DFT results

Crystal; Symmetry; Case; Functional; Result; measured
MgBi2Te4; R-3m; -; HSE06+D3; calculated Eg^dir 1.189 eV; -
CsNaPdH2; I4mm; -0.75% biaxial strain in the (001) plane; HSE; calculated Eg^dir 1.599 eV; -
Zn4As2IBr; I-4; +1.6% equibiaxial strain in (100); GW (G0W0@HSE06); calculated Eg^dir 2.541 eV; -
Cs2TaOI4Br; I4mm; -; DFT-LDA; calculated Eg^dir 1.101 eV; -
In4AlP4As; Imm2; -1.5% equibiaxial strain in (010); GGA-PBEsol; calculated Eg^dir 0.734 eV; -
ZrS2; R-3m; -; HSEsol; calculated Eg^dir 2.397 eV; -
double perovskite Sr2AlTaO6; Fm-3m; +1% equibiaxial strain in (110); rSCAN; calculated Eg^dir 4.070 eV; -
alpha-ZnP2; -; -; HSE; calculated Eg^dir 2.328 eV; smallest direct gap 2.46 eV (at an unstated temperature)
CaGaAlS4; P4/nbm; -; r²SCAN; calculated Eg^dir 3.104 eV; -
Rb2GaScO4; P2/m; -; HSE; "calculated Eg^dir 4.710 eV; G_Hill 57.40 GPa; VRH Young's modulus 146.7 GPa; Poisson's ratio (Voigt–Reuss–Hill average) 0.278; longitudinal wave velocity of the polycrystalline aggregate 5.974 km/s; transverse elastic wave velocity in the polycrystal 3.313 km/s"; -
NaIrSe2; R-3m; -; GAM; calculated Eg^dir 0.918 eV; -
ZnV2O6; Amm2; at p = 4 GPa; HSEsol; calculated Eg^dir 3.205 eV; ZnV2O6 (C2/m) at ambient pressure: smallest direct gap 2.6 eV (powder, diffuse reflectance)
LaInSe2; R3m; lattice fixed to that of YInSe2; HSE; calculated Eg^dir 1.713 eV; -
TiSi3C4; P3m1; +1.6% axial strain in the [1-100] direction; DFT-LDA; calculated Eg^dir 1.318 eV; -
Ga2Al2AsSb3; Cm; -; HSE; "calculated Eg^dir 1.063 eV; directional harmonic mean hole mass ⟨1/mh*⟩⁻¹ 0.161 mₑ"; -
GeS2; Fdd2; +4.5% shear strain between [001] and [010]; PBE0; calculated Eg^dir 4.390 eV; -